Computed values

We ran MACE-MPA-0 (machine-learned potential) on Sr2NbTiO6 (space group P4/mmm, tetragonal) and found that its C44 is 76.35 GPa. We ran PET-OMat-S (machine-learned potential) on W2Ti2Si3Ge (space group Pm) and found that its V/N is 15.3 Å³ per atom. We ran DFT-PBE on RbNi4Sn6 (space group Fddd, orthorhombic) and found that its calculated E_CBM − E_VBM over the mesh k-points only (may exceed the true E_g, taken as 0 if below 0.1 eV) is 0.00 eV. We ran DFT (LDA) on a freestanding sheet of ordered WS0.5Se1.5 (remark: doubtful) and found that its ionization potential (IP) is 5.33 eV. When Nb3Al3C5 (space group P63/mmc) is calculated with DFT-r2SCAN, the V/N is 11.2 Å³ per atom. When MnFe2 (space group Cmmm, orthorhombic) (+1.5% biaxial strain parallel to (001)) is calculated with DFT (LDA), the density of states within about 0.2 eV of the Fermi energy is 1.364 states/eV per atom, the spin polarization near E_F is 48.12 % and the highest spin moment of any atom is 2.216 Bohr magnetons. When MnS (space group P63/mmc) (at 20 GPa) is calculated with DFT (LDA), the magnetic moment is 0.00 μ_B/atom. Experimentally, CaTiO3 (orthorhombic perovskite, Pnma) has a smallest direct gap of 3.5 eV (Gamma-Gamma, approximate). We ran DFT (LDA) on CaTiO3 (space group P4mm, tetragonal) (remark: doubtful: it relaxed to a cell whose proportions differ from the given one's by over 8%) and found that its calculated smallest direct gap is 2.817 eV. When RbScHf2O6 (space group Amm2) (at 7.5 GPa) is calculated with DFT-r2SCAN, the V/N is 13.2 Å³ per atom. We ran DFT-PBEsol on MnCoNi2 (space group Pmmm, orthorhombic) (uniaxially strained by +0.5% along [100]) and found that its distance from cobalt to the furthest atom in its first coordination sphere is 2.474 Å and its average transverse strain is -0.114 %. We ran DFT-r2SCAN on ordered Hf0.25Zr0.25Ti0.5O2 (space group Cm, monoclinic) (under +2.25% shear between [010] and [100]) (remark: doubtful) and found that its directionally averaged hole effective mass (harmonic mean) is 5.042 m₀. When DyMn2Pt4In2 (space group P6_3/mmc, hexagonal) is calculated with DFT-PBE, the formation energy per atom is -0.56 eV atom⁻¹. When PbCaSn2O6 (space group P4/mmm, tetragonal) is calculated with SevenNet-l3i5 (machine-learned potential), the V/N is 13.7 Å³ per atom. When TaWMo2P4 (space group Pmm2, orthorhombic) is calculated with DFT-PBEsol, the density of states within about 0.4 eV of the Fermi energy is 0.445 states/eV per atom. Experiment gives BaFCl (P4/nmm) a volume of 23.25 Å³/atom (diffraction). When PbFCl-type BaFCl is calculated with MACE-MPA-0 (machine-learned potential), the V/N is 24.4 Å³ per atom. When ordered In0.5Ga0.5N (space group P3m1, trigonal) (uniaxially strained by +2.4% along [0001]) is calculated with PBE+D3, the V/N is 14.1 Å³ per atom. As measured, unstrained SiC (3C (zinc blende), F-43m) has a highest zone-centre phonon of 797.5 cm⁻¹ (292 K, FTIR reflectance). We ran rev-vdW-DF2 on SiC (space group P-6m2, hexagonal) (uniaxially strained by -2% along [1-100]) (remark: without LO-TO splitting) and found that its maximum zone-center phonon frequency (no LO-TO splitting) is 1023 1/cm. We ran DFT-PBE on MgLa2O4 (space group I4/mmm, tetragonal) and found that its lattice parameter a is 3.923 Å, its unit-cell edge length c is 12.55 Å, its calculated density is 6.296 g/cc and its nearest-neighbor distance averaged over all atoms is 2.142 Å. When ZrWC2 (space group P-6m2, hexagonal) (+2% biaxial strain parallel to (0001)) is calculated with revPBE, the V/N is 12.3 Å³ per atom. In experiments on unstrained ZnO (P63mc), the volume is 11.80 Å³/atom (diffraction). We ran DFT-PBEsol on body-centered tetragonal ZnO (+2% biaxial strain parallel to (001)) and found that its V/N is 12.6 Å³ per atom. We ran DFT-PBE on Ruddlesden-Popper Sr2HfO4 (space group I4/mmm) (+1.6% biaxial strain in the (100) plane, other dimensions held) and found that its nearest-neighbor distance averaged over all atoms is 2.197 Å, its d_min(Sr–first shell) is 2.469 Å and its distance from strontium to the furthest atom in its first coordination sphere is 2.469 Å. Experimentally, Th2Pd (I4/mcm) has a volume of 26.48 Å³/atom (diffraction). We ran DFT-r2SCAN on Th2Pd (space group I4/mcm) and found that its V/N is 26.6 Å³ per atom. When Ba0.5Sr0.5TiO3 (alloy, Pm-3m) is measured, the smallest direct gap is 3.96 eV (film, optical transmittance). When ordered Ba0.5Sr0.5TiO3 (space group R3m, rhombohedral) is calculated with revPBE, the calculated smallest direct gap is 2.145 eV. When Co6Cd2CN (space group P4/mmm, tetragonal) is calculated with DFT-PBE, the calculated density is 8.811 g/cc, the nearest-neighbor distance averaged over all atoms is 2.081 Å, the lattice parameter a is 3.844 Å, the unit-cell edge length c is 7.708 Å and the average Co-site bond length (2 nearest neighbors) is 1.924 Å.